Calculated properties

1. ScNiSn (F-43m), Pt substituting for Ni, 1 in 8: SG4 N(E) within ~0.4 eV of E$_F$ 0.897 states/eV per atom
2. HfNiCuIn (P-3m1), point defect Ta$_{Hf}$, 1 of 8 replaced: PBEsol substitutional energy 1.1 eV
3. Ca$_2$Ni$_3$AgSb$_4$ (P-4m2), point defect Pt$_{Ag}$, 1 of 4 replaced: r2SCAN+SOC (remark: doubtful: it includes the strain energy of another functional's geometry) substitutional energy -0.9 eV
4. Al$_4$ZrTiO$_{10}$ (Amm2), point defect V$_{O}^{×}$ (next to 2 Al and 2 Zr), simulation box of 48 atoms: HISS theoretical largest eigenvalue gap in the neighborhood of the Fermi level 3.367 eV, theoretical energy of the lowest unoccupied state relative to the highest occupied state 2.422 eV
5. (110) Ba$_3$SrCa$_2$ surface (P4/mmm), thickness t = 13.2 Å: HSE06 theoretical band gap 0.0 eV
6. PZT 50/50 (Cm), point defect V$_{Zr}^{×}$, simulation box of 40 atoms: r²SCAN (remark: doubtful) theoretical largest eigenvalue gap in the neighborhood of the Fermi level 1.620 eV
7. Zr2TiSi2 (P4/mbm), (100) surface, 13.6 Å film: r²SCAN average nearest-neighbor distance ⟨d$_{NN}$⟩ 2.588 Å, height difference between the highest and lowest nuclei in the film 12.45 Å, shortest interatomic distance 2.403 Å
8. (110) LiLuNiGe surface (F-43m), thickness t = 8.7 Å: HSE06 (remark: doubtful) electron work function 2.4 eV
9. CaRu$_2$Zn$_2$B (P4/mmm), point defect V$_{Ru}^{×}$, 24-atom simulation cell, with respect to the elemental phases: PBEsol ΔE$_f$ 2.1 eV
10. Ta$_4$Mo$_3$ (R-3m): r²SCAN lattice parameter a 4.552 Å, lattice parameter c 19.77 Å, mass density 14.21 g/cc, average nearest-neighbor distance ⟨d$_{NN}$⟩ 2.747 Å, shortest interatomic distance 2.732 Å
11. RhNbO$_4$, (001)-oriented film, ~13 Å thick, indexed on the ordered crystal's axes, outermost O replaced by S: PBEsol average nearest-neighbor distance ⟨d$_{NN}$⟩ 1.995 Å, vertical distance between the top and bottom atoms 13.17 Å, distance from a substituted site to the nearest host atom in the film 2.235 Å
12. Ca2AuAg (Fm-3m), Pd substituting for Au, 1 in 8: HSE06 substitutional energy -0.1 eV
13. Bi$_2$Sb$_2$S$_3$Te$_3$, point defect Pb$_{Bi}$ in a sheet, 1 of 4 replaced: HSE12 (remark: doubtful) ionization potential 5.6 eV
14. (100) Li$_2$PbGeSe$_4$ surface (I-42m), thickness t = 10.3 Å: WC theoretical band gap 1.5 eV
15. (11-20) CdHg$_3$S$_2$Te$_2$ surface (R3m), thickness t = 6.6 Å: LDA (remark: doubtful: it includes the strain energy of another functional's geometry) surface formation energy 0.3 J m-2
16. CoPtAl$_2$ (P4/mmm): BLYP cell volume per atom 14 Å³ per atom
17. MoCoNi2Si5 (Imm2), (100) surface, 5.7 Å film: LDA (remark: doubtful: it includes the strain energy of another functional's geometry) surface formation energy 2.0 J m-2
18. GaAl6Sb7 (R3m), neutral Al vacancy (site 5 of 6), 42-atom cell: PBEsol maximum spin magnetic moment on a single atom 0.120 μ_B
19. VRh$_5$ (Amm2): HSE06 cell volume per atom 13 Å³ per atom
20. Pt$_3$Au$_2$ (C2/m): EAM (force field) cell volume per atom 16 Å³ per atom
21. chalcopyrite zinc silicon phosphide (I-42d), point defect Pb$_{Si}$, 1 of 8 replaced: DD-RSH-CAM theoretical largest eigenvalue gap in the neighborhood of the Fermi level 1.859 eV, theoretical energy of the lowest unoccupied state relative to the highest occupied state 1.859 eV; vs experimental value: undoped ZnSiP2 (chalcopyrite, I-42d): band gap = 2.1 eV
22. ordered Ga$_{0.25}$Al$_{0.75}$N (Cc), point defect Ge$_{Ga}$, 1 of 4 replaced: r²SCAN lattice parameter a 10.79 Å, length of lattice vector b 6.229 Å, lattice parameter c 5.385 Å, mean dopant–neighbour distance over the 4 closest atoms 1.901 Å, per-atom volume change ΔV/V$_0$ 0.029 %
23. V2O5 (Cc), neutral He interstitial, 28-atom cell: DD-RSH-CAM (remark: doubtful: the cells may differ in a second way, such as a distortion that only some of them made, so their differences needn't come from the stated change) theoretical largest eigenvalue gap in the neighborhood of the Fermi level 4.435 eV, theoretical energy of the lowest unoccupied state relative to the highest occupied state 4.435 eV; vs experimental value: undoped V2O5 (orthorhombic layered (Pmmn)): optical gap = 2.24 eV (optical transmission)
24. zirconium monotelluride (P-6m2), vanadium-for-Zr substitution, 1 of 18 replaced: r²SCAN (remark: doubtful) N(E) within ~0.4 eV of E$_F$ 0.307 states/eV per atom, total magnetic moment per cell 1.321 μ_B, maximum spin magnetic moment on a single atom 2.526 μ_B